Computed values

## orthorhombic Cu4AgCl5 (space group #71)
PBE results
calculated density: 4.862 g/cm³
nearest-neighbor distance averaged over all atoms: 2.493 angstrom
a-axis lattice constant: 3.552 angstrom
lattice parameter b: 5.712 angstrom
lattice parameter c: 18.15 angstrom
average distance from the Cu site to its 6 nearest neighbors: 2.616 angstrom

## cubic CdAl (space group #227)
rSCAN results
remark: doubtful: it includes the strain energy of another functional's geometry
ΔE_f: 0.3 eV/atom

## Sc5In2N7 (space group C2/m)
PBEsol results
electron effective mass: 0.38 mₑ

## orthorhombic PtNi3 (space group #47), +2.4% uniaxial strain along [010], other dimensions held
MEAM (force field) results
E(ε) − E(0): 5.227 meV atom⁻¹
stress along the uniaxial loading direction (positive for tension): 5.710 GPa

## skutterudite CoAs3, +3% shear strain between [001] and [110]
r2SCAN results
remark: doubtful: the gap is so narrow that the bands may be crossed or inverted
computed direct gap E_g,dir: 0.106 eV
observed: unstrained CoAs3 (skutterudite, Im-3): band gap = 0.25 eV (approximate)

## gray antimony (Sb), +1% biaxial strain in the (0001) plane
PBE results
a-axis lattice constant: 4.420 angstrom
lattice parameter c: 11.40 angstrom
calculated density: 6.290 g/cm³
nearest-neighbor distance averaged over all atoms: 2.962 angstrom
shortest Sb–X distance (X in the first shell): 2.962 angstrom
longest Sb bond length in the first coordination shell: 2.962 angstrom
observed: unstrained Sb (alpha (grey), rhombohedral, R-3m): density = 6.68 g/cm³ (298 K); unstrained Sb (grey, rhombohedral, R-3m): a = 4.308 Å

## trigonal ordered WS0.25Se1.75 (space group #156), +2.4% biaxial strain in the (0001) plane, other dimensions held
PBE0@PBE results
computed band-gap energy: 1.6 eV

## hexagonal LaCl3 (space group P63/m), +3.6% biaxial strain in the (0001) plane, other dimensions held
MACE-MPA-0 (machine-learned potential) results
E(ε) − E(0): 11.91 meV atom⁻¹
mean in-plane stress σ_∥ (positive = tensile): 1.667 GPa

## rhombohedral Na3AsSe3 (space group #161)
PBEsol results
computed direct gap E_g,dir: 1.893 eV

## ScGe2SbS5 (space group P3m1)
r2SCAN+rVV10 results
mean atomic volume: 21 A^3/atom

## HfTiNbN3 (space group I4mm), -0.5% uniaxial strain along [110]
PBEsol results
electronic DOS in a window of about ±0.2 eV centered on the Fermi energy: 0.379 states/eV per atom
E(ε) − E(0): 0.590 meV atom⁻¹
stress along the uniaxial loading direction (positive for tension): -3.123 GPa

## monoclinic TiIrPd2Si4 (space group #6)
LDA results
remark: doubtful: it includes the strain energy of another functional's geometry
ΔE_f: -0.5 eV/atom

## rhombohedral ZrSi5N8 (space group #166)
r2SCAN results
remark: without LO-TO splitting
highest Γ-point phonon frequency: 951 cm-1

## In2PAs (space group P-4m2), -3% biaxial strain in the (001) plane
GFN1-xTB (tight binding) results
mean atomic volume: 27 A^3/atom

## ScGaAl2O6 (space group R3), +3.6% biaxial strain in the (10-10) plane, other dimensions held
LDA results
electron effective mass: 0.41 mₑ

## orthorhombic HfSnO4 (space group #65), -1% uniaxial strain along [010]
MACE-MPA-0 (machine-learned potential) results
mean atomic volume: 13 A^3/atom

## rhombohedral Pb2TiSnO6 (space group #160)
MACE-MPA-0 (machine-learned potential) results
mean atomic volume: 14 A^3/atom

## cubic AlSb (space group #216)
r2SCAN+D3(BJ) results
ΔE_f: -0.2 eV/atom
observed: formation enthalpy = -50.4 kJ/mol, or -0.261 eV/atom (298 K)

## rhombohedral ordered Ge0.25Sn0.75O2 (space group #160)
PBEsol results
mean atomic volume: 27 A^3/atom

## cubic CuO (space group #216)
PBEsol results
remark: doubtful; without LO-TO splitting
highest Γ-point phonon frequency: 330 cm-1
observed: CuO (monoclinic (tenorite), C2/c): highest zone-centre phonon = 625 cm⁻¹ (powder, 300 K, Raman spectroscopy)

## Sr2Zr2O3S3 (space group Pmmm)
WC results
computed direct gap E_g,dir: 1.025 eV

## wurtzite GaAs (space group #186)
GFN1-xTB (tight binding) results
mean atomic volume: 24 A^3/atom
observed: GaAs (F-43m): volume = 22.59 Å³/atom (diffraction)

## lithiophilite (LiMnPO4), +3% uniaxial strain along [001], other dimensions held
PBEsol results
remark: not the ground state
harmonic mean of the directional hole effective masses: 2.953 mₑ
maximum local spin moment: 4.509 μB
E(ε) − E(0): 4.152 meV atom⁻¹
stress along the uniaxial loading direction (positive for tension): 4.658 GPa
observed: unstrained LiMnPO4 (olivine, Pnma): ordered moment = 5.2 μB (for Mn, neutron diffraction)

## Al4TeSe2S (space group P3m1)
PBE+D3(BJ) results
c13: 9.90 GPa
c33: 36.65 GPa
c44: 8.75 GPa